{"compound": "tetragonal TiMnGa2(111)", "space_group": "P4/mmm", "method": "r²SCAN", "surface energy [J/m²]": 1.42}
{"compound": "orthorhombic Sc3SnTe2", "space_group": "Immm", "method": "r2SCAN+rVV10", "formation energy [eV per atom]": -1.16}
{"compound": "rhombohedral Nb3C2", "space_group": "R-3m", "method": "r²SCAN", "volume [Å³ per atom]": 13.0}
{"compound": "rhombohedral Li6MgGa2", "space_group": "R-3m", "method": "r2SCAN+rVV10", "density [g/cm³]": 2.32, "energy above competing phases [meV/atom]": 27, "cohesive energy [eV/atom]": 2.15, "states at Fermi level [per eV per atom]": 0.27}
{"compound": "monoclinic Ba4CaSn11O16(100)", "space_group": "Pm", "method": "r²SCAN", "surface energy [J/m²]": 0.40}
{"compound": "rocksalt SrO", "space_group": "Fm-3m", "system": "ISPIN = 1", "method": "r²SCAN", "formation energy [eV per atom]": -2.98, "expt.": "SrO (Fm-3m): formation enthalpy -592 kJ/mol (298 K, Kubaschewski thermochemical tables)"}
{"compound": "CaFePH", "space_group": "P4/nmm", "method": "r²SCAN", "magnetic moment [μB per atom]": 0.00}
{"compound": "tetragonal Sr16Rh8Ta7SbO48(001)", "space_group": "I4/m", "method": "r²SCAN", "remark": "may be polar", "surface energy [J/m²]": 1.41}
{"compound": "Sr3AgSn2", "space_group": "Pnma", "method": "r²SCAN", "density [g/cm³]": 4.89, "energy above competing phases [meV/atom]": 37, "cohesive energy [eV/atom]": 3.09, "states at Fermi level [per eV per atom]": 0.76}
{"compound": "tetragonal Hf2Ni2Pd(310)", "space_group": "P4/mbm", "system": "ISPIN = 1", "method": "r²SCAN", "surface energy [J/m²]": 2.11}
{"compound": "monoclinic Zn3Al2Te6(20-1)", "space_group": "C2", "method": "r2SCAN+rVV10", "ionization energy [eV]": 5.38}
{"compound": "8H-ZnS(11-20)", "space_group": "P6_3mc", "method": "r2SCAN+rVV10", "semilocal electron affinity [eV]": 3.61, "semilocal ionisation energy [eV]": 6.33, "expt.": "ZnS (phase not stated): ionisation energy 7.5 eV; ZnS (zincblende, F-43m): electron affinity 3.9 eV"}
{"compound": "orthorhombic LiHgAsO4", "space_group": "Pnma", "method": "r²SCAN", "density [g/cm³]": 6.31, "energy above competing phases [meV/atom]": 38, "cohesive energy [eV/atom]": 3.67}
{"compound": "LiPd2Sb2", "space_group": "P-6m2", "method": "r²SCAN", "bulk modulus [GPa]": 97}
{"compound": "orthorhombic AgMg2InS4", "space_group": "Pmn2_1", "method": "r2SCAN+rVV10", "density [g/cm³]": 3.55, "energy above competing phases [meV/atom]": 28, "cohesive energy [eV/atom]": 3.82}
{"compound": "tetragonal CuAl5", "space_group": "P4/mmm", "method": "r2SCAN+rVV10", "shear modulus [GPa]": 42, "Young's modulus [GPa]": 112}
{"compound": "rhombohedral ordered Zr0.25Ti0.75N", "space_group": "R-3m", "method": "r²SCAN", "shear modulus [GPa]": 183, "Young's modulus [GPa]": 451}
{"compound": "tetragonal SrAl2Te4", "space_group": "I422", "method": "HSE", "computed least direct gap [eV]": 2.32}
{"compound": "triclinic Sr7Cu16NbO24", "space_group": "P1", "method": "r2SCAN+U", "volume [Å³ per atom]": 13.2}
{"compound": "cubic NbFeSb(110)", "space_group": "F-43m", "system": "ISPIN = 1", "method": "r²SCAN", "work function [eV]": 4.12}
{"compound": "cubic ordered Mg0.25Cd0.75Te", "space_group": "P-43m", "method": "r2SCAN+rVV10", "density [g/cm³]": 5.27, "energy above competing phases [meV/atom]": 2, "cohesive energy [eV/atom]": 2.61}
{"compound": "BaCu2Zn3", "space_group": "Cmcm", "system": "(110) surface", "method": "the study of adsorption in HSE06+D4 (starting from r2SCAN+rVV10's structures)", "adsorption energy of H by HSE06+D4 [eV]": -0.58}
{"compound": "monoclinic Ag3BiSe4(100)", "space_group": "C2/m", "method": "r²SCAN", "surface energy [J/m²]": 0.39}
{"compound": "monoclinic K2MoF5", "space_group": "C2/c", "method": "r2SCAN+rVV10", "magnetic moment [μB per atom]": 0.00}